Calculated properties

Within DFT (r2SCAN), LiI·H₂O [Cmcm] is found to have an atomic volume of 15.5 Å3/atom.
Within DFT (r2SCAN), GdYCu₄ [Imm2] is found to have an atomic volume of 17.8 Å3/atom.
DyCu₂Si₂ [I4/mmm] was studied in DFT (LDA), where its atomic volume equals 14.8 Å3/atom.
Ca₁₉CrS₂₀ [Aem2] was studied in DFT (r2SCAN), where its atomic volume equals 22.8 Å3/atom.
YPdH [Cmcm] (no spin) was studied in DFT (r2SCAN), where its atomic volume equals 15.3 Å3/atom.
fluorite CeO₂ was studied in DFT (r2SCAN), where its atomic volume equals 13.4 Å3/atom. Experimentally, it has a volume of 13.18 Å³/atom (298 K, diffraction).
Within DFT (r2SCAN), MgH2F4 [Fdd2] is found to have an atomic volume of 9.8 Å3/atom.
KNaBa₂V₂O₈ [P3̄m1] was studied in DFT (r2SCAN), where its atomic volume equals 16.1 Å3/atom.